Simulation summary

## SiGe in P63/mmc
LDA results
remark: doubtful
DOS near E_F (about ±0.2 eV): 0.355 states/eV per atom

## tetragonal Fe2NiRu in P4/mmm
SCAN results
DOS near E_F (about ±0.2 eV): 1.303 states/eV per atom
mean carrier speed at the Fermi energy: 2.082 10⁵ m/s
degree of spin polarisation around E_F: -12.17 %
highest spin moment of any atom: 2.947 Bohr magnetons

## trigonal Ga2S2Se in P-3m1
PBE results
DOS near E_F (about ±0.2 eV): 0.455 states/eV per atom

## trigonal ReS2Se2Sn in P3m1
r2SCAN+D3(BJ) results
DOS near E_F (about ±0.2 eV): 0.352 states/eV per atom

## hexagonal InLaRh in P-62m
r2SCAN results
DOS near E_F (about ±0.2 eV): 0.726 states/eV per atom

## tetragonal LaO2STi in P4/mmm, P = 8 GPa
PBE results
DOS near E_F (about ±0.2 eV): 0.364 states/eV per atom

## cubic perovskite NbO3Sr
r2SCAN results
remark: doubtful
DOS near E_F (about ±0.2 eV): 0.240 states/eV per atom

## rhombohedral Sb in R-3m, +2.25% shear strain between [0001] and [1-100]
PBEsol results
remark: doubtful: the k-mesh, or the interpolation on it, may be too coarse
DOS near E_F (about ±0.2 eV): 0.093 states/eV per atom

## hexagonal C6Cu in P6/mmm
r2SCAN+SOC results
remark: doubtful: it relaxed to a cell whose proportions differ from the given one's by over 8%
DOS near E_F (about ±0.2 eV): 0.286 states/eV per atom

## hexagonal In in P6/mmm
LDA results
DOS near E_F (about ±0.2 eV): 0.487 states/eV per atom
mean carrier speed at the Fermi energy: 12.14 10⁵ m/s

## YTaAg3Ga3 in P-4m2, +1% biaxial strain in the (110) plane
r2SCAN results
remark: doubtful
DOS near E_F (about ±0.2 eV): 0.463 states/eV per atom

## Ru3PtIrSi5 in P4mm
r2SCAN results
DOS near E_F (about ±0.2 eV): 0.338 states/eV per atom

## rhombohedral B2Ga3P3Sb2 in R3m, P = 8 GPa
LDA results
remark: doubtful: the k-mesh, or the interpolation on it, may be too coarse
DOS near E_F (about ±0.2 eV): 0.125 states/eV per atom

## InNaO in P4/mmm, -2.4% biaxial strain in the (001) plane
WC results
DOS near E_F (about ±0.2 eV): 0.213 states/eV per atom
mean carrier speed at the Fermi energy: 5.800 10⁵ m/s

## trigonal HgSeSn2Te2 in P-3m1
rSCAN results
DOS near E_F (about ±0.2 eV): 0.279 states/eV per atom

## tetragonal MgAlCH in P4/mmm
PBE results
DOS near E_F (about ±0.2 eV): 0.106 states/eV per atom

## rhombohedral CSi3 in R3m, -3% [1-100] uniaxial strain
LDA results
DOS near E_F (about ±0.2 eV): 0.221 states/eV per atom
mean carrier speed at the Fermi energy: 8.554 10⁵ m/s
elastic strain energy: 4.592 meV per atom
longitudinal stress in uniaxial tension (+) or compression (−): -4.286 GPa

## orthorhombic C4LiSi2 in Amm2
PBEsol results
DOS near E_F (about ±0.2 eV): 0.183 states/eV per atom

## cubic Co in Fm-3m, biaxially strained by +2.4% in the (001) plane
PBE results
DOS near E_F (about ±0.2 eV): 1.212 states/eV per atom
mean carrier speed at the Fermi energy: 3.612 10⁵ m/s
degree of spin polarisation around E_F: -74.37 %
highest spin moment of any atom: 1.748 Bohr magnetons
elastic strain energy: 9.171 meV per atom
average of the two in-plane principal stresses (tension taken as positive): 5.013 GPa
lab value: Co (cubic close-packed (fcc), nanocrystalline, Fm-3m): ordered moment = 1.8 μB (film, 21.6 nm, for Co, 300 K, SQUID magnetometry)

## monoclinic LiNaPd6 in C2/m, +2% biaxial strain in (001), no Poisson relaxation
PBEsol results
DOS near E_F (about ±0.2 eV): 1.195 states/eV per atom
elastic strain energy: 9.581 meV per atom
average of the two in-plane principal stresses (tension taken as positive): 5.110 GPa

## hcp Cu
SCAN results
DOS near E_F (about ±0.2 eV): 0.309 states/eV per atom
mean carrier speed at the Fermi energy: 10.38 10⁵ m/s

## orthorhombic CNVW in Pmm2, in the unit cell of TaWCN
PBE results
DOS near E_F (about ±0.2 eV): 0.160 states/eV per atom
mean carrier speed at the Fermi energy: 2.841 10⁵ m/s

## rhombohedral GeS2Sc2Te2 in R3m
rev-vdW-DF2 results
DOS near E_F (about ±0.2 eV): 0.933 states/eV per atom

## monoclinic BiSbTe3 in Cm
PBE+D3(BJ) results
remark: doubtful
DOS near E_F (about ±0.2 eV): 0.053 states/eV per atom